First-principles data

formula & symmetry & system & theory & remark & result & observed \\
\hline
Ti5Pt3Si8 & Pm, #6 & - & PET-OMAD-S (machine-learned potential) & - & formation enthalpy -0.68 eV/atom & - \\
Sr2RuFeO6 & P4/mmm & - & GGA-PBEsol & - & cell parameter a 3.827 Å; cell parameter along the c axis 7.825 Å; theoretical density 6.205 g/cm³; mean nearest-neighbour (NN) spacing 2.062 Å & - \\
B2 AuZn & Pm-3m, #221 & at 10 gigapascals & r²SCAN & - & N(E) within ~0.2 eV of E_F 0.216 states/eV per atom; ⟨v_F⟩ 16.03 10⁵ m/s & - \\
MgPbZnS3 & P3m1, #156 & - & PET-MAD-S 1.6 (machine-learned potential) & - & formation enthalpy -0.98 eV/atom & - \\
NbWN2Br2 & P-6m2, #187 & - & GGA-PBEsol & - & N(E) within ~0.2 eV of E_F 0.748 states/eV per atom & - \\
AsGa2Al3N6 & Cm, #8 & - & MACE-MPA-0 (machine-learned potential) & - & compression modulus 139 GPa & - \\
AlBN2 & Amm2, #38 & at 1 gigapascals & optB88-vdW & doubtful & electron effective mass m* 0.67 m_e & - \\
NaInCl4 & R-3m, #166 & at 4.5 gigapascals & GGA-PBEsol & doubtful & reciprocal of the direction-averaged inverse hole effective mass 1.861 m_e & - \\
WS2 & - & sheet, +1.6% in-plane biaxial strain & PET-OMat-S (machine-learned potential) & without LO-TO splitting & top zone-centre optical mode 418 cm-1 & - \\
GaCrO3 & R3c, #161 & - & MACE-MPA-0 (machine-learned potential) & - & elastic stiffness coefficient c44 81.49 GPa; ν_VRH 0.316; polycrystalline longitudinal elastic wave velocity v_l 7.591 km s⁻¹; speed of sound (shear waves, polycrystal) 3.939 km s⁻¹; Debye temperature (elastic) 606.2 K & - \\
Sr2TiN2Br2 & I4/mmm, #139 & at 20 gigapascals & GGA-PBEsol & - & cell parameter a 3.941 Å; cell parameter along the c axis 14.20 Å; theoretical density 6.188 g/cm³; mean nearest-neighbour (NN) spacing 2.304 Å; d_min(Sr–first shell) 2.500 Å; distance from strontium to the furthest atom in its first coordination sphere 2.500 Å & - \\
rock-salt SnTe & Fm-3m, #225 & at 1 gigapascals & PW91 & - & V/N 31.9 Å³/atom & SnTe (Fm-3m) at ambient pressure: volume = 31.11 Å³/atom (diffraction) \\
ordered Sn0.25Ge0.75Te & Cm, #8 & biaxially strained by -1% in the (001) plane & GGA-PBEsol & doubtful: the gap is so narrow that the bands may be inverted & electron effective mass m* 0.14 m_e & - \\
Cs2Ge2Cl3Br3 & P-4m2, #115 & - & GGA-PBEsol & - & electron effective mass m* 0.10 m_e & - \\
Cs2KAgF6 & Fm-3m & - & WC & - & N(E) within ~0.2 eV of E_F 1.034 states/eV per atom & - \\
WMo2 & P-3m1 & +3.6% biaxial strain in the (0001) plane, other dimensions held & AM05 & - & N(E) within ~0.2 eV of E_F 0.596 states/eV per atom; ⟨v_F⟩ 6.811 10⁵ m/s & - \\
GaAl6N7 & R3m & - & GGA-PBEsol & - & cell parameter a 3.108 Å; cell parameter along the c axis 53.28 Å; theoretical density 3.685 g/cm³; mean nearest-neighbour (NN) spacing 1.897 Å; d_min(N–first shell) 1.886 Å; distance from nitrogen to the furthest atom in its first coordination sphere 1.954 Å & - \\
Ag & Fm-3m, #225 & - & MACE-MPA-0 (machine-learned potential) & - & compression modulus 82 GPa & bulk modulus = 103.6 GPa (fcc, 298 K) \\
Ni & Fm-3m, #225 & - & GGA-PBE & - & V/N 10.9 Å³/atom & volume = 10.94 Å³/atom (diffraction) \\
Ba3ZrTi2O9 & P4mm & +1% biaxial strain in the (001) plane & rigid-ion Morse (force field) & - & V/N 13.7 Å³/atom & - \\
Fe3CoB4 & Pm, #6 & +1% strain applied along the [001] axis & GGA-PBEsol & - & net magnetic moment μ 0.42 μB per atom & - \\
ZrCoGe2Si2 & R3m, #160 & - & GGA-PBE & - & V/N 16.6 Å³/atom & - \\
Pb2SnTiO6 & Imm2, #44 & - & LDA+U & without LO-TO splitting & top zone-centre optical mode 801 cm-1 & - \\
TiO2 & P42/nmc, #137 & in the unit cell of ZrO2 & GGA-PBE & - & calculated band gap E_g 1.71 eV & unstrained TiO2 (phase not stated): band gap = 3.03 eV (0 K) \\
Mg2Pb2As3P & R3m, #160 & - & GGA-PBE & - & electronic DOS g(E_F) 0.099 states/eV per atom & - \\
Sr2TiZrO6 & P4/mmm & - & GGA-PBEsol & - & V/N 13.0 Å³/atom & - \\
PbGeTe2 & R3m & - & LDA & - & V/N 28.5 Å³/atom & - \\
ordered In0.5Ga0.5N & P-4m2, #115 & -3% biaxial (001) strain at constant perpendicular cell length & GGA-PBE & without LO-TO splitting & top zone-centre optical mode 649 cm-1 & - \\
W2NbCrN4 & P3m1, #156 & - & GGA-PBEsol & - & formation enthalpy -0.67 eV/atom & - \\
SiC3 & Imm2, #44 & +2% strain applied along the [100] axis & GGA-PBEsol & - & calculated band gap E_g 0.55 eV & - \\
SrAuSi3 & I4mm, #107 & biaxially strained by +2.25% in the (001) plane & PBE+D4 & doubtful & energy relative to the unstrained structure 9.061 meV per atom & - \\
ScYBiAlO6 & R3, #146 & - & SevenNet-l3i5 (machine-learned potential) & - & lowest optical phonon frequency at Γ (imaginary shown as negative) 106.2 cm-1 & - \\